Computed values

According to SevenNet-l3i5 (machine-learned potential), trigonal Ge₅SnS₅Te (space group P3m1) has a volume per atom of 26 A^3/atom.

At the GGA-PBEsol level, monoclinic CaAlCl₅ (space group C2/c) shows a volume per atom of 24 A^3/atom.

According to vdW-DF3-opt2, CGa4Cl6O (space group R3m) (at 1 GPa) has a volume per atom of 24 A^3/atom.

According to SCAN+rVV10, hexagonal Xe (space group P6₃/mmc) has a volume per atom of 58 A^3/atom.

At the r²SCAN level, rhombohedral SrLa₂PbO₆ (space group R-3) shows a volume per atom of 17 A^3/atom.

At the r²SCAN level, Sc3Co2Al4 (space group P-6) (spins ferromagnetic) shows a volume per atom of 16 A^3/atom.

At the HSE level, MgAu2SiS2Se2 (space group C2) (remark: doubtful: it relaxed to a cell whose proportions differ from the given one's by over 8%) shows a volume per atom of 25 A^3/atom.

At the HSE level, triclinic AgAu₃Hg₄S₄ (space group P-1) (-1.5% biaxial strain in the (100) plane) shows a volume per atom of 26 A^3/atom.

At the GGA-PBEsol level, monoclinic Pb₆Cd₄Se₄TeS₅ (space group Pm) (-4.5% uniaxial strain along [100]) shows a volume per atom of 25 A^3/atom.

At the DFT-LDA level, orthorhombic CTe₂ (space group Pbcn) (at 1 GPa) shows a volume per atom of 28 A^3/atom.

At the AM05 level, permingeatite (Cu₃SbSe₄) (-1% uniaxial strain along [001]) shows a volume per atom of 23 A^3/atom. As measured, unstrained Cu3SbSe4 (I-42m) has a volume of 22.59 Å³/atom (diffraction).

At the MACE-MPA-0 (machine-learned potential) level, orthorhombic Mn₅Co₆Si (space group Immm) (+3% biaxial strain in the (001) plane) shows a volume per atom of 12 A^3/atom.

According to r²SCAN, cubic LiNbFeSn (space group F-43m) (-0.5% biaxial strain in the (001) plane) has a volume per atom of 14 A^3/atom.

According to PET-MAD-S 1.6 (machine-learned potential), Sn4SeS3 (space group Pm) (-1.2% biaxial strain in the (010) plane) has a volume per atom of 25 A^3/atom.

At the r²SCAN level, rhombohedral CdHfO₃ (space group R-3) shows a volume per atom of 13 A^3/atom.

According to r2SCAN+D3(BJ), monoclinic B₂ClBr₅ (space group Pm) (at 1 GPa) has a volume per atom of 27 A^3/atom.

At the r2SCAN+rVV10 level, monoclinic PbWS₂Se₂ (space group C2/m) shows a volume per atom of 24 A^3/atom.

According to r²SCAN, tetragonal NaCu₂VS₄ (space group P-42m) (+1.2% uniaxial strain along [110]) has a volume per atom of 25 A^3/atom.

According to r²SCAN, orthorhombic Y₂Pt₁₀Al₃Ga (space group Amm2) has a volume per atom of 16 A^3/atom.

At the GGA-PBEsol level, tetragonal FePt₄PdSb (space group P4/mmm) shows a volume per atom of 16 A^3/atom.

At the mBEEF level, orthorhombic VMoB₂ (space group Amm2) shows a volume per atom of 10 A^3/atom.

At the PET-OMAD-S (machine-learned potential) level, monoclinic SrPtSbAs (space group Cm) shows a volume per atom of 24 A^3/atom.

According to PET-MAD-S 1.6 (machine-learned potential), monoclinic Al₂SeS (space group P2/m) has a volume per atom of 25 A^3/atom.

At the GFN1-xTB (tight binding) level, cubic Pt (space group Fm-3m) (-3.6% uniaxial strain along [001]) shows a volume per atom of 17 A^3/atom. Experimentally, unstrained Pt (Fm-3m) has a volume of 15.08 Å³/atom (diffraction).

According to GGA-PBEsol, monoclinic La₂ScAlO₆ (space group C2/m) has a volume per atom of 12 A^3/atom.

According to PET-OMAD-S (machine-learned potential), In2Si2O7 (space group C2/m) (+1.6% uniaxial strain along [001]) has a volume per atom of 12 A^3/atom. Experiment gives unstrained In2Si2O7 (C2/m) a volume of 11.89 Å³/atom (300 K, diffraction).

According to AM05, hexagonal TiO₂ (space group P6₃/mmc) has a volume per atom of 24 A^3/atom. Experimentally, TiO2 (P42/mnm) has a volume of 10.41 Å³/atom (diffraction).

According to SevenNet-l3i5 (machine-learned potential), Ni5Cu (space group P-6m2) (+1.5% biaxial strain in the (0001) plane) has a volume per atom of 11 A^3/atom.

According to AM05, trigonal Co₃CuInBi (space group P3m1) has a volume per atom of 14 A^3/atom.

According to r²SCAN, trigonal K₂AlF₆ (space group P-3m1) has a volume per atom of 14 A^3/atom.

At the PET-OMat-S (machine-learned potential) level, Ba2Pd3SiZn4 (space group C222) shows a volume per atom of 22 A^3/atom.

At the r²SCAN level, monoclinic LaAlHfO₅ (space group C2/c) shows a volume per atom of 13 A^3/atom.